Computed values

Within MACE-MPA-0 (machine-learned potential), Al₂As₃Ga₃N₂ [R3m] is found to have a G_Hill of 31.18 GPa, a polycrystalline Young's modulus (Hill) of 83.27 GPa, an elastic stiffness constant C11 of 109.8 GPa, an elastic stiffness constant C12 of 53.48 GPa, an elastic stiffness constant C13 of 68.66 GPa and an elastic stiffness constant C33 of 190.5 GPa.
BaO₆PbZr₂ [Pmm2] (+3% biaxial strain in the (001) plane) was studied in r2SCAN meta-GGA, where its computed direct band gap equals 3.786 eV.
Within DFT (PBE), CSn [Cm] is found to have a formation energy from the elements of 0.86 eV per atom.
2H-AlAuO₂ [P6₃/mmc] (+1% biaxial strain in the (0001) plane) was studied in PBE+D3, where its computed direct band gap equals 1.914 eV.
Within DFT-LDA, AuIn₄Sb₅ [Cm] is found to have a DOS within ~0.2 eV of EF of 0.348 states/eV per atom.
GaLi₂Mn₃O₈ [R-3m] (+0.75% shear strain between [11-20] and [0001]) was studied in DFT (PBEsol), where its DOS within ~0.4 eV of EF equals 0.247 states/eV per atom, its spin polarisation in the vicinity of the Fermi level equals -95.47 %, its maximum local spin moment equals 2.510 Bohr magnetons, its energy relative to the unstrained structure equals 0.100 meV/atom and its shearing stress (τ) equals 0.448 GPa.
Within MACE-MPA-0 (machine-learned potential), pseudocubic CdIn₂Se₄ (+1% biaxial strain in the (001) plane) is found to have an average volume per atom of 31.1 Å³/atom.
Within r2SCAN meta-GGA, Ba2TiPbO6 [P4/mmm] is found to have a lowest zone-center optical phonon frequency (negative if imaginary) of -310.2 cm^-1.
Co3Pd [Imm2] (spins ferromagnetic) was studied in LDA (VWN), where its DOS within ~0.4 eV of EF equals 0.996 states/eV per atom, its spin polarisation in the vicinity of the Fermi level equals -62.86 % and its maximum local spin moment equals 1.749 Bohr magnetons.
Within MACE-MPA-0 (machine-learned potential), Al₂FeLa₃O₉ [P4/mmm] (-1% biaxial strain in the (001) plane) is found to have an average volume per atom of 11.3 Å³/atom.
S₅Te₃V₂W₂ [Cm] (-2.4% biaxial strain in the (100) plane) was studied in r2SCAN+D3(BJ) (remark: doubtful), where its DOS within ~0.4 eV of EF equals 0.470 states/eV per atom.
Within DFT (PBE), Ge₂MoNbSi₂ [F222] (-2.25% uniaxial strain along [100], other dimensions held) is found to have a DOS within ~0.2 eV of EF of 0.459 states/eV per atom, an energy relative to the unstrained structure of 8.636 meV/atom and a σ (uniaxial, tension positive) of -8.181 GPa.
NbO₈Si₂Y [I-4] (+0.75% biaxial strain in the (100) plane) was studied in DFT (PBEsol), where its average volume per atom equals 10.0 Å³/atom.
Within GFN1-xTB (tight binding), MoNbSe₈W₂ [Pmm2] (remark: without LO-TO splitting) is found to have a highest phonon wavenumber at q = 0 (without LO–TO splitting) of 300 cm^-1.
Within PBE0, monoclinic HfO₂ [P2₁/c] (-1.5% biaxial strain in the (100) plane, other dimensions held) is found to have a computed direct band gap of 6.385 eV. When unstrained HfO2 (monoclinic, P21/c) is measured, the smallest direct gap is 5.61 eV (powder, 300 K, diffuse reflectance).
Within PET-MAD-S 1.6 (machine-learned potential), GeN₂Zn [R3m] (-1.6% biaxial strain in the (0001) plane) (remark: without LO-TO splitting) is found to have a highest phonon wavenumber at q = 0 (without LO–TO splitting) of 812 cm^-1. Experimentally, unstrained GeN2Zn (Pna21) has a highest zone-centre phonon of 785.9 cm⁻¹ (single crystal, polarized micro-Raman).
Within PET-OMat-S (machine-learned potential), AsSZn [Pnma] (remark: without LO-TO splitting) is found to have a highest phonon wavenumber at q = 0 (without LO–TO splitting) of 298 cm^-1.
SrHfSe3 [P4mm] was studied in AM05 (remark: doubtful: the gap is so narrow that the bands may be inverted), where its directionally averaged hole effective mass (harmonic mean) equals 0.616 m_e.
Within PET-OMAD-S (machine-learned potential), Na3AsSe4 [I-43m] is found to have a formation energy from the elements of -0.67 eV per atom.
Within HSE06@PBE, Ga₄S₂SeTe [P3m1] (+1.5% biaxial strain in the (0001) plane, other dimensions held) is found to have a computed band gap Eg of 0.93 eV.
Within DFT (PBEsol), LuGa2AlO6 [R3] is found to have an electron effective mass of 0.31 m_e.
NaSbSeTe [P3m1] was studied in HSE06 hybrid DFT, where its computed band gap Eg equals 0.60 eV.
Na₂O₄PbZn [C222₁] was studied in r2SCAN meta-GGA, where its directionally averaged hole effective mass (harmonic mean) equals 1.210 m_e.
Within DFT (PBEsol), Ge7C [P3m1] (+4.5% shear strain between [0001] and [1-100]) (remark: doubtful) is found to have a DOS within ~0.4 eV of EF of 0.128 states/eV per atom.
Within DFT (PBEsol), Ge₄PbSiTa₂ [P-42m] is found to have a DOS within ~0.2 eV of EF of 0.680 states/eV per atom.
Within HSE06@PBE, GeO₆Zr₂ [C2] (+1.5% uniaxial strain along [001], other dimensions held) is found to have a computed band gap Eg of 6.16 eV.
Within DFT (PBEsol), an atomically thin sheet of MoO₄Ta (-1.5% biaxial strain in its plane) is found to have a vacuum work function of 7.38 eV.
B2 MgPd was studied in DFT (PBE), where its DOS within ~0.2 eV of EF equals 0.458 states/eV per atom, its ⟨vF⟩ equals 7.900 10⁵ m/s, its Drude ħω_p (rms average over x, y and z) equals 7.556 eV and its product of resistivity and electron mean free path, averaged over directions equals 8.208 10⁻¹⁶ Ω m².
Within r2SCAN meta-GGA, Hg₂O [Pn-3m] (at 1.5 GPa) is found to have a unit cell dimension a of 5.144 Å, a density of 10.18 g cm⁻³, an average nearest-neighbor distance of 2.228 Å, a minimum first-shell distance around Hg of 2.228 Å, a maximum first-shell Hg–neighbour separation r_max of 2.228 Å and a relative volume variation of -2.723 %.
CoFe₃Ni₅Pt₃ [Pmmm] was studied in EAM (force field) (remark: without LO-TO splitting), where its highest phonon wavenumber at q = 0 (without LO–TO splitting) equals 293 cm^-1.
SnSi9 [R3m] was studied in PET-OMat-S (machine-learned potential), where its formation energy from the elements equals 0.07 eV per atom.
Within r2SCAN meta-GGA, IrO₄Ru [Cmmm] (-0.75% biaxial strain in the (100) plane) is found to have a unit cell dimension a of 6.376 Å, a length of lattice vector b of 6.313 Å, a length of lattice vector c of 3.124 Å, a density of 9.436 g cm⁻³, an average nearest-neighbor distance of 1.947 Å and a minimum first-shell distance around Ru of 1.943 Å.